Compound, Symmetry, System, Theory, Remark, Result, expt.
monoclinic BaScCuTe₃, P2₁/m, -, PET-OMat-S (machine-learned potential), -, enthalpy of formation -1.15 eV atom⁻¹, -
rhombohedral SrBi₂Sc₂O₇, R32, -, MACE-MPA-0 (machine-learned potential), -, average volume per atom 19.6 A^3/atom, -
triclinic TlInBr₂Cl, P1, -, DFT-LDA, doubtful: it includes the strain energy of another functional's geometry, mixing energy relative to TlInCl₃ and TlInBr₃ in the R3 structure 0.767 meV atom⁻¹, -
wurtzite InSb, P6₃mc, +1.8% shear strain between [1-100] and [0001], r2SCAN meta-GGA, without LO-TO splitting, highest Γ-point phonon frequency 175 1/cm, "unstrained InSb (F-43m): highest zone-centre phonon 179.5 cm⁻¹ (300 K, THz-TDS and far-FTIR reflectivity)"